Computed values

Within HSE06, ordered Mg₀.₂₅Zn₀.₇₅S₀.₂₅Se₀.₇₅ (space group Cm) is found to have a density of 4.403 g/cm³, a mean distance to the nearest neighbour of 2.426 Å, a lattice constant a of 13.36 Å, a lattice constant b of 4.018 Å, a lattice constant c of 6.986 Å and a β of the conventional cell of 100.1 °.
Within r2SCAN, Zn₂Hg₄STe₅ (space group P3m1) is found to have a density of 7.050 g/cm³, a mean distance to the nearest neighbour of 2.676 Å, a lattice constant a of 4.459 Å, a lattice constant c of 21.93 Å and a mean distance from the Zn site to its 4 nearest neighbours of 2.647 Å.
Within r2SCAN, TiWVC₃ (space group P3m1) is found to have a density of 9.007 g/cm³, a mean distance to the nearest neighbour of 2.130 Å, a lattice constant a of 3.022 Å, a lattice constant c of 7.426 Å and a mean distance from the V site to its 6 nearest neighbours of 2.106 Å.
NiPt2Cu (space group Pmmm) was studied in PBEsol, where its density equals 16.29 g/cm³, its mean distance to the nearest neighbour equals 2.610 Å, its lattice constant a equals 2.715 Å, its lattice constant b equals 3.553 Å, its lattice constant c equals 5.416 Å and its mean distance from the Ni site to its 12 nearest neighbours equals 2.642 Å.
ordered Mg₀.₅Cd₀.₅S (space group Pc) was studied in r2SCAN, where its density equals 3.621 g/cm³, its mean distance to the nearest neighbour equals 2.480 Å, its lattice constant a equals 3.880 Å, its lattice constant b equals 7.351 Å, its lattice constant c equals 7.110 Å and its β of the conventional cell equals 114.7 °.
Within r2SCAN, Hf₂N₂O (space group I4/mmm) is found to have a density of 7.703 g/cm³, a mean distance to the nearest neighbour of 2.021 Å, a lattice constant a of 3.991 Å and a mean distance from the Hf site to its 5 nearest neighbours of 2.100 Å.
Within r2SCAN, SrMgTi₂O₆ (space group Fm3̄m) is found to have a density of 4.386 g/cm³, a mean distance to the nearest neighbour of 2.089 Å, a lattice constant a of 7.718 Å, a mean distance from Sr to its 12 nearest neighbours of 2.729 Å and a mean distance from Mg to its 12 nearest neighbours of 2.729 Å.
Within r2SCAN, BaMgInSn₂ (space group I4̄m2) is found to have a density of 5.624 g/cm³, a mean distance to the nearest neighbour of 3.126 Å, a lattice constant a of 4.782 Å, a lattice constant c of 13.27 Å and a mean distance from the In site to its 4 nearest neighbours of 2.979 Å.
BiCuO₂ (space group P6₃/mmc) was studied in HSE06, where its density equals 7.342 g/cm³, its mean distance to the nearest neighbour equals 1.965 Å, its lattice constant a equals 3.703 Å, its lattice constant c equals 11.60 Å and its mean distance from Bi to its 6 nearest neighbours equals 2.395 Å.
Within r2SCAN, BaSnN₂ (space group P4/nmm) is found to have a density of 6.594 g/cm³, a mean distance to the nearest neighbour of 2.228 Å, a lattice constant a of 4.109 Å, a lattice constant c of 8.472 Å and a mean distance from the Sn site to its first shell of neighbours of 2.024 Å.
SrCaAu2As2 (space group Imm2) was studied in r2SCAN, where its density equals 7.869 g/cm³, its mean distance to the nearest neighbour equals 2.793 Å, its lattice constant a equals 4.451 Å, its lattice constant b equals 16.52 Å, its lattice constant c equals 7.707 Å and its mean distance from Sr to its 12 nearest neighbours equals 3.306 Å.
In the lab, LaIrSi3 (I4mm) shows a = 4.278, c = 9.83 Å (diffraction). LaIrSi₃ (space group I4mm) was studied in PBEsol, where its density equals 7.764 g/cm³, its mean distance to the nearest neighbour equals 2.524 Å, its lattice constant a equals 4.255 Å, its lattice constant c equals 9.814 Å and its mean distance from the La site to its 17 nearest neighbours equals 3.257 Å.
Measurements on SnF4 (tetragonal, I4/mmm) find a density of 4.78 g/cm³ (298 K). Within HSE06+D3, tin(IV) fluoride (space group I4̄3m) is found to have a density of 4.676 g/cm³, a mean distance to the nearest neighbour of 1.907 Å and a mean distance from the Sn site to its 4 nearest neighbours of 1.907 Å.
FeCoSi₄ (space group I422) was studied in PBEsol, where its density equals 5.289 g/cm³, its mean distance to the nearest neighbour equals 2.375 Å, its lattice constant a equals 5.432 Å, its lattice constant c equals 4.833 Å and its mean distance from Si to its 15 nearest neighbours equals 2.731 Å.
ordered MgInBr₀.₅Cl₂.₅ (space group I4/mmm) was studied in r2SCAN, where its density equals 3.500 g/cm³, its mean distance to the nearest neighbour equals 2.705 Å, its lattice constant a equals 7.004 Å, its lattice constant c equals 10.35 Å, its mean distance from Cl to its 2 nearest neighbours equals 2.484 Å and its mean distance from Br to its 2 nearest neighbours equals 2.670 Å.
Within r2SCAN, Sn₅Si (space group P6̄2m) is found to have a density of 6.834 g/cm³, a mean distance to the nearest neighbour of 3.202 Å, a lattice constant a of 5.635 Å, a lattice constant c of 5.493 Å and a mean distance from the Sn site to its 12 nearest neighbours of 3.294 Å.
Rb₂FeBr₄ (space group I4/mmm) was studied in r2SCAN (remark: not the ground state), where its density equals 3.834 g/cm³, its mean distance to the nearest neighbour equals 2.860 Å, its lattice constant a equals 5.324 Å, its lattice constant c equals 16.70 Å and its mean distance from the Fe site to its 6 nearest neighbours equals 2.639 Å.
Within r2SCAN, diyttrium carbide (space group P3̄m1) is found to have a density of 4.502 g/cm³, a mean distance to the nearest neighbour of 2.478 Å, a lattice constant a of 3.598 Å, a lattice constant c of 6.245 Å and a shortest distance from Y to another atom of 2.478 Å.
Within r2SCAN, LaMgAg (space group I4/mmm) is found to have a density of 5.704 g/cm³, a mean distance to the nearest neighbour of 2.922 Å, a lattice constant a of 4.599 Å, a lattice constant c of 14.92 Å and a mean distance from the La site to its 9 nearest neighbours of 3.445 Å.
FeC₂N₂Se₂ (space group C2/m) was studied in r²SCAN+rVV10 (remark: not the ground state), where its density equals 3.488 g/cm³, its mean distance to the nearest neighbour equals 1.464 Å, its lattice constant a equals 10.79 Å, its lattice constant b equals 3.837 Å, its lattice constant c equals 6.216 Å and its β of the conventional cell equals 100.5 °.
In3GaAlP5 (space group R3m) was studied in r2SCAN, where its density equals 4.202 g/cm³, its mean distance to the nearest neighbour equals 2.438 Å, its lattice constant a equals 4.050 Å, its lattice constant c equals 49.74 Å and its mean distance from the P site to its 4 nearest neighbours equals 2.484 Å.
CoNi2Mn (space group R-3m) was studied in r2SCAN, where its density equals 8.382 g/cm³, its mean distance to the nearest neighbour equals 2.491 Å, its lattice constant a equals 2.561 Å, its lattice constant c equals 24.20 Å and its mean distance from the Mn site to its 12 nearest neighbours equals 2.540 Å.
Within HSE06, Ca₃NP (space group P6₃/mmc) is found to have a density of 2.569 g/cm³, a mean distance to the nearest neighbour of 2.490 Å, a lattice constant a of 6.515 Å, a lattice constant c of 5.809 Å and a mean distance from the P site to its 12 nearest neighbours of 3.388 Å.
Within r2SCAN, RhAl3 (space group Pmmn) is found to have a density of 5.346 g/cm³, a mean distance to the nearest neighbour of 2.625 Å, a lattice constant a of 4.535 Å, a lattice constant b of 5.318 Å, a lattice constant c of 4.736 Å and a shortest distance from Rh to another atom of 2.630 Å.